Calculated properties

DFT (r2SCAN) run on TiNbO4 in Pmma, -1.5% strain applied along the [010] axis finished: atomic volume = 18.1 Å³ per atom
DFT (r2SCAN) run on PtNi3 in Pm-3m, in the MnNi3 lattice finished: N(E) within ~0.2 eV of E_F = 1.190 states/eV per atom, electron spin polarization in an energy window around E_F = -74.47 %, maximum spin magnetic moment on a single atom = 0.808 μB
DFT (PBE) run on Li4MnCo3O8 in R-3m, (0001) in-plane biaxial strain of -1% finished: magnetic moment = 0.12 Bohr magnetons per atom
MACE-MPA-0 (machine-learned potential) run on In3GaSb2As2 in P3m1 finished: B_0 = 45 GPa
r2SCAN+D3(BJ)-ATM run on cesium hexaiodostannate double perovskite, (110) in-plane biaxial strain of -0.5% finished: calculated band gap E_g = 0.33 eV
GFN1-xTB (tight binding) run on VN (vanadium nitride) in P63/mmc, ε_biax = -3% in the (0001) plane, all other strains zero (remark: without LO-TO splitting) finished: highest optical phonon frequency at Γ = 412 1/cm
PET-OMat-S (machine-learned potential) run on AuCu6 in R-3m finished: c44 = 37.67 GPa, Poisson's ratio (Voigt–Reuss–Hill average) = 0.370, longitudinal sound velocity v_l (polycrystalline) = 4.267 km/s, polycrystalline transverse sound velocity = 1.938 km/s, Debye temperature (elastic) = 276.9 K
DFT (r2SCAN) run on GeC (germanium carbide) in Pm, +2% strain applied along the [100] axis finished: N(E) within ~0.4 eV of E_F = 0.214 states/eV per atom, strain energy per atom = 3.198 meV per atom, σ (uniaxial, tension positive) = 4.240 GPa
PBE+U run on Rb4CuMnF8 in I4/mcm finished: atomic volume = 18.4 Å³ per atom
PBEsol+D3 run on Al2InN3 in P-3m1, ε_biax = +2% in the (0001) plane, all other strains zero finished: average electron effective mass = 0.33 m0
CHGNet 0.3.0 (machine-learned potential) run on ScNiBi in F-43m, in the ScNiSb lattice finished: longitudinal sound velocity v_l (polycrystalline) = 3.875 km/s, polycrystalline transverse sound velocity = 1.552 km/s, Debye temperature (elastic) = 195.5 K
SevenNet-l3i5 (machine-learned potential) run on Re3B in Cmcm finished: atomic volume = 12.6 Å³ per atom [experimental value: volume 12.21 Å³/atom (diffraction)]
DFT (PBE) run on CsRbFe4As4 in Cmmm finished: magnetic moment = 0.33 Bohr magnetons per atom
hybrid DFT (HSE06) run on Cu2InScO4 in P-31m (remark: doubtful: it includes the strain energy of another functional's geometry) finished: E − E(P-3m1 ordering) = 15.11 meV per atom
optB88-vdW run on Ta2Si (ditantalum silicide) in I4/mcm finished: calculated band gap E_g = 0.00 eV [experimental value: band gap 0 eV (metallic, no gap)]
DFT (PBEsol) run on YLuSi2O7 in C2 finished: lowest optical-branch frequency at the BZ center (negative for an imaginary mode) = 100.3 1/cm, mean high-frequency relative permittivity = 3.302, orientationally averaged refractive index in the long-wavelength limit = 1.817
DFT (PBEsol) run on Ta3V in P2/m, (001) in-plane biaxial strain of +1.6% finished: N(E) within ~0.2 eV of E_F = 1.482 states/eV per atom, strain energy per atom = 6.517 meV per atom, mean in-plane normal stress in the tension-positive convention = 3.634 GPa
PET-OMat-S (machine-learned potential) run on SiGe in Cm finished: atomic volume = 23.7 Å³ per atom
rev-vdW-DF2 run on Ge2SbScTe5 in P3m1 (remark: doubtful) finished: average electron effective mass = 0.26 m0
DFT (PBEsol) run on KLaHf2O6 in I-42m, -1.5% strain applied along the [001] axis finished: cell length a = 5.713 angstrom, length of lattice vector c = 8.198 angstrom, ρ_calc = 7.833 g/cm³, ⟨d_NN⟩ = 2.167 angstrom, minimum first-shell coordination distance d_min of K = 2.719 angstrom, maximum distance from K to its first-shell neighbors = 3.516 angstrom
DFT (PBEsol) run on Fe2SSe in C222 finished: magnetic moment = 0.00 Bohr magnetons per atom
DFT (PBEsol) run on CdB2HfO6 in R-3, (0001) in-plane biaxial strain of +1.6% finished: lattice strain perpendicular to the (0001) planes = -1.990 %
DFT (PBE) run on zincblende gallium nitride in F-43m finished: average electron effective mass = 0.16 m0 [experimental value: electron mass 0.15 m_e (zincblende)]
PET-OMat-S (machine-learned potential) run on Pt6GeSi2 in P-6 finished: B_0 = 193 GPa